| crystal | symmetry | theory | result | measured |
|---|---|---|---|---|
| MoAl2Se4 | P1 | r2SCAN+rVV10 | formation energy -0.82 eV per atom | - |
| Mn2W3B4 | Imm2 | r2SCAN | bulk modulus 256 GPa | - |
| W3Ag10O14 | P2 | HSE06 | magnetic moment 0.00 μB per atom | - |
| RuIn2SrO6 | Pnma | r2SCAN | largest atomic moment 1.17 μB; magnetisation 0.00 T; lead of parallel spins over the best other order -2 meV per magnetic atom | - |
| BiNi3N | P6_3/mmc | r2SCAN+rVV10 | density 10.27 g/cm³; energy above competing phases 343 meV/atom; cohesive energy 4.08 eV/atom; states at Fermi level 0.64 per eV per atom | - |
| FeZnOCl3 | Pmmn | r2SCAN+U+rVV10 | magnetic moment 0.00 μB per atom | - |
| Zr2TaFe6 | P-3m1 | r2SCAN | formation energy -0.14 eV per atom | - |
| TaIr | Cmcm | r2SCAN | volume 16.4 Å³ per atom | TaIr (Pmma): volume 15.47 Å³/atom (diffraction) |